HfO$_8$SiZr$_2$ (I$\bar{4}$2m, no. 121), at 5 GPa / DFT-r2SCAN / cell volume per atom 10.5 Å3/atom
Ga$_2$LaSc (P4/mmm, no. 123), under uniaxial strain of +1% in the [001] direction / HISS / min. optical phonon freq. at Γ (imag. as negative) 85.71 cm⁻¹
AsF$_6$Tl (R$\bar{3}$, no. 148), ε$_{biax}$ = +3% in the (11$\bar{2}$0) plane, all other strains zero / DFT-PBEsol / strain energy per atom 2.843 meV atom⁻¹ / mean in-plane stress (negative in compression) 0.872 GPa
ClH$_2$I$_3$La$_2$ (P3m1, no. 156) / HSE06+D3 / computed energy band gap 4.22 eV
IrLa$_6$O$_{12}$ (R$\bar{3}$, no. 148), under uniaxial strain of +1.6% in the [0001] direction / AM05 / maximum spin magnetic moment on a single atom 1.523 Bohr magnetons
Al$_3$NiRhRu (P4mm, no. 99) / DFT-PBEsol / cell volume per atom 12.7 Å3/atom
BiO$_2$Y$_2$ (I4/mmm, no. 139) / rev-vdW-DF2 (remark: without LO-TO splitting) / top zone-centre optical mode 529 cm⁻¹
ordered AlP$_{0.5}$Sb$_{0.5}$ (P3m1, no. 156) / DFT-HSE06 / computed smallest direct gap 0.939 eV
PdS$_2$Ta (P$\bar{6}$m2, no. 187) / DFT-HSE06 / computed energy band gap 0.00 eV
CaNiOS (Cmc2$_1$, no. 36) / DFT-HSE06 (remark: doubtful: it relaxed to a cell whose proportions differ from the given one's by over 8%) / cell volume per atom 15.9 Å3/atom
Al$_2$Ba$_2$Pt (R$\bar{3}$m, no. 166) / DFT-HSE06 / enthalpy of formation -0.64 eV per atom
Sr2Ge (Fm-3m) / DFT-r2SCAN (remark: without LO-TO splitting) / top zone-centre optical mode 125 cm⁻¹
CaF$_6$Sn (Fm$\bar{3}$m, no. 225), at 4 GPa / SevenNet-l3i5 (machine-learned potential) / cell volume per atom 18.2 Å3/atom
fergusonite LaNbO4 (C2/c), -2.4% biaxial strain in the (001) plane / DFT-HSE06 / computed smallest direct gap 5.372 eV; vs measured: LaNbO4 (C2/c): optical gap 4.35 eV (from a fit that allows for excitons, at an unstated temperature, by diffuse reflectance, on a powder)
In$_3$N$_2$ (R$\bar{3}$m, no. 166) / DFT (LDA) / cell volume per atom 14.8 Å3/atom
W (Pm$\bar{3}$n, no. 223), under uniaxial strain of +1% in the [110] direction / GFN1-xTB (tight binding) / cell volume per atom 17.7 Å3/atom; vs measured: unstrained W (Pm-3n): volume 16.42 Å³/atom (diffraction)
elpasolite Cs$_2$F$_6$GaK / DFT-HSE06 / computed smallest direct gap 8.489 eV
ordered Si$_{1.5}$Ge$_{0.5}$C$_3$ (Cm, no. 8), ε$_{biax}$ = +0.75% in the (100) plane / RS-DDH / computed energy band gap 1.33 eV
GaNb$_5$ (P2/m, no. 10), under uniaxial strain of +1.5% in the [100] direction / HISS / cell volume per atom 17.3 Å3/atom
ZrSe2 (R-3m), -1.5% biaxial strain in the (0001) plane / HSE06+D3 / strain perpendicular to the (0001) plane 0.649 %
La$_2$ScY (Pmmm, no. 47) / r2SCAN+SOC / enthalpy of formation 0.04 eV per atom
tetragonal LaO$_4$V / DFT (LDA) (remark: doubtful: it includes the strain energy of another functional's geometry) / enthalpy of formation -3.32 eV per atom
GaAl4PAs4 (Imm2), at 6 GPa / DFT-r2SCAN / min. optical phonon freq. at Γ (imag. as negative) 76.66 cm⁻¹ / average high-frequency dielectric constant 8.295 / long-wavelength index of refraction (isotropic average) 2.880
Al$_3$Ga$_3$P$_2$Sb$_4$ (P3m1, no. 156), under uniaxial strain of -0.75% in the [11$\bar{2}$0] direction / DFT-HSE06 / computed smallest direct gap 0.203 eV
F$_8$SrY$_2$ (C2/m, no. 12) / DFT-r2SCAN / cell volume per atom 13.2 Å3/atom
Zr2Ti2PbAs (I4mm) / DFT-PBEsol / computed energy band gap 0.00 eV
S$_2$SeY$_2$ (R$\bar{3}$m, no. 166) / r2SCAN+D3(BJ) / cell volume per atom 26.4 Å3/atom
AuLa$_2$ (R$\bar{3}$m, no. 166), lattice parameters set to La$_2$Rh values / HSEsol / computed energy band gap 0.00 eV
CdCu$_2$PbS$_2$Se$_2$ (C2, no. 5) / HISS+SOC (remark: doubtful) / computed energy band gap 0.65 eV
SSe$_7$Ti$_3$W (Pm, no. 6) / rVV10 / cell volume per atom 22.1 Å3/atom
Li$_2$S$_2$ScSe$_2$Tl (P1, no. 1) / DFT-r2SCAN / computed energy band gap 1.85 eV
CaHf$_2$Ir$_2$ (Fmmm, no. 69) / DFT-HSE06 / density of states N(E) averaged over approximately E$_F$ ± 0.4 eV 0.503 states/eV per atom